First-principles data

| Compound | Space group | Case | Method | Remark | Result | observed |
|---|---|---|---|---|---|---|
| trigonal TiPt3S6Se2 | P3m1, No. 156 | +1.2% biaxial strain parallel to (0001) | GFN1-xTB (tight binding) | - | volume 17.3 Å³ per atom | - |
| orthorhombic Pb3HfNb2O9 | Cmmm, No. 65 | - | LDA (VWN) | - | density of states within about 0.4 eV of the Fermi level 0.302 states/eV per atom | - |
| cubic BN | F-43m, No. 216 | +1% biaxial strain parallel to (001) | PBE+D4 | - | calculated band gap 4.19 eV | unstrained BN (cubic, F-43m): band gap 6.1 eV |
| orthorhombic SrRuO3 | - | -2.4% biaxial strain parallel to (100) | TPSS | - | density of states within about 0.4 eV of the Fermi level 0.810 states/eV per atom | - |
| GeSn5N8 | Pm | - | DFT (PBE) | - | lowest optical phonon at the zone centre (negative if imaginary) 15.82 cm⁻¹ | - |
| tetragonal La2ScAlO6 | I4/m, No. 87 | -0.8% biaxial strain parallel to (001) | DFT (PBEsol) | - | lattice constant a 5.450 Å; lattice constant c 7.894 Å; density 6.314 g/cm³; mean distance to the nearest neighbour 2.028 Å; shortest distance from Al to its first shell of neighbours 1.897 Å; longest distance from Al to its first shell of neighbours 1.899 Å | - |
| tetragonal ThZn4C4 | I4/m, No. 87 | same cell size and shape as ThAl4C4 | DFT (r2SCAN) | - | mean distance to the nearest neighbour 2.094 Å; mean distance from the Zn site to its 4 nearest neighbours 2.073 Å | - |
| rhombohedral K5Cl4I | R-3m, No. 166 | - | PET-OMat-S (machine-learned potential) | - | lowest optical phonon at the zone centre (negative if imaginary) 35.33 cm⁻¹ | - |
| rhombohedral Ge3Si3N8 | R-3m, No. 166 | +1.5% biaxial strain parallel to (0001) | SevenNet-0 (machine-learned potential) | - | volume 9.6 Å³ per atom | - |
| hexagonal InP | P-6m2, No. 187 | - | PET-OMAD-S (machine-learned potential) | - | volume 21.1 Å³ per atom | InP (F-43m): volume 25.41 Å³/atom (diffraction) |
| cubic Ca2TiSiO6 | Fm-3m, No. 225 | biaxially strained by +4.5% in the (001) plane, cell otherwise fixed | r²SCAN+D3(BJ) | doubtful | hole mass (harmonic mean over directions) 1.137 m_e | - |
| hexagonal Li3N | P6/mmm, No. 191 | - | GW (G₀W₀@PBE) | - | calculated smallest direct gap 2.016 eV | - |
| Mo3Se5S | - | sheet, under an in-plane biaxial strain of -0.75% | hybrid DFT (HSE06) | doubtful | electron affinity 3.84 eV | - |
| orthorhombic Ga3AlAs4 | Pmm2, No. 25 | +1% biaxial strain parallel to (100) | PET-OMAD-S (machine-learned potential) | - | volume 23.1 Å³ per atom | - |
| rhombohedral VNbCB | R3m, No. 160 | - | PW91 | - | density of states within about 0.2 eV of the Fermi level 0.494 states/eV per atom; mean Fermi velocity 3.575 10⁵ m/s | - |
| orthorhombic GeSiO4 | Cmmm, No. 65 | uniaxial [100] strain of -1% | HSE06@PBE | - | calculated band gap 4.68 eV | - |
| In5Ga3Se5S3 | Pm | - | r²SCAN+D3(BJ) | - | calculated band gap 1.09 eV | - |
| wurtzite AlP | P63mc | -1% biaxial strain in the (0001) plane | DFT (PBEsol) | - | strain normal to the (0001) plane 0.541 % | - |
| monoclinic Ga4SeTe5 | C2/m, No. 12 | same cell size and shape as Sb4SeTe5 | rev-vdW-DF2 | - | density of states within about 0.2 eV of the Fermi level 0.585 states/eV per atom | - |
| rhombohedral Eu2STe | R-3m, No. 166 | - | PET-OMat-S (machine-learned potential) | - | lowest optical phonon at the zone centre (negative if imaginary) 76.18 cm⁻¹ | - |
| orthorhombic MnFeCoNi | Pmm2, No. 25 | - | vdW-DF-cx | - | net moment 0.88 μB per atom | MnFeCoNi (fcc, Fm-3m): saturation moment per atom 0.19 μB (as-cast, not at 0 K) |
| Mn2AlGa2 | Cmmm | - | DFT (PBE) | - | energy of formation -0.06 eV per atom | - |
| monoclinic Zr3GeSi2N8 | Pm, No. 6 | - | DFT (PBEsol) | - | volume 13.6 Å³ per atom | - |
| trigonal W4S7Se | P3m1, No. 156 | at a pressure of 0.5 GPa | PBE+D3(BJ) | - | hole mass (harmonic mean over directions) 0.788 m_e | - |